DFT results

L21 Cu$_2$InZr / r2SCAN / D$_{calc}$ 8.49 g cm⁻³ / E$_{compound}$ − E$_{competing}$ phases -30 meV atom⁻¹ / cohesive energy of the solid 4.25 eV per atom / density of states at the Fermi energy 0.32 per eV per atom
HfK$_2$S$_3$ (C2/m, monoclinic) / G0W0 with the Bethe-Salpeter equation (from r2SCAN) / lowest zero-momentum exciton energy E$_X$ (G0W0/BSE) 3.62 eV / computed exciton binding energy included in the optical gap 0.53 eV
GaLiO$_2$ (Pmc2$_1$, orthorhombic) / r2SCAN / mean atomic volume 10.6 Å³/atom; vs measured: GaLiO2 (Pna21): volume 10.75 Å³/atom (diffraction)
AuCeIn (P$\bar{6}$2m, hexagonal) / PBE / compression modulus 67 GPa
KSbSr (P6$_3$/mmc, hexagonal) / optB86b-vdW / net magnetization 0.00 μB per atom
BaZn3V2O8(OH)2 (R-3m) / r2SCAN / D$_{calc}$ 4.65 g cm⁻³ / E$_{compound}$ − E$_{competing}$ phases -15 meV atom⁻¹ / cohesive energy of the solid 4.90 eV per atom
ordered PtCd$_{0.5}$Zn$_{0.5}$ (P4/mmm, tetragonal) / r2SCAN / D$_{calc}$ 15.17 g cm⁻³ / E$_{compound}$ − E$_{competing}$ phases -9 meV atom⁻¹ / cohesive energy of the solid 4.00 eV per atom / density of states at the Fermi energy 0.23 per eV per atom
MgMn$_4$S$_8$ (R$\bar{3}$m, rhombohedral) / r2SCAN (remark: the magnetic order is undecided) / max. atomic moment 4.08 Bohr magnetons / saturation magnetisation μ_0M_s 0.20 T / magnitude of the spin polarisation P at the Fermi energy 7 % / energy by which FM order is favored over the best competing order -20 meV per magnetic atom
Tl2PdF6 (P-3m1) / r2SCAN / mean atomic volume 15.9 Å³/atom
CoCrO$_7$V (P1, triclinic) / r2SCAN+U / D$_{calc}$ 3.44 g cm⁻³ / E$_{compound}$ − E$_{competing}$ phases 66 meV atom⁻¹
La2Pt (Pnma) / r2SCAN / formation enthalpy -0.90 eV per atom
AsO$_4$V (P2$_1$2$_1$2, orthorhombic) / r2SCAN+U / D$_{calc}$ 5.48 g cm⁻³
MoNaSe$_2$ (P$\bar{1}$, triclinic) / r2SCAN / computed VBM–CBM gap 0.87 eV
La$_3$Ni$_2$Sn$_7$ (Cmmm, orthorhombic) / r2SCAN / formation enthalpy -0.66 eV per atom
Br$_2$Tl (I4$_1$/a, tetragonal) / r2SCAN+rVV10 / D$_{calc}$ 5.73 g cm⁻³ / E$_{compound}$ − E$_{competing}$ phases -4 meV atom⁻¹ / cohesive energy of the solid 2.48 eV per atom
GdAu6Cd (Fm-3m) / r2SCAN / mean atomic volume 19.2 Å³/atom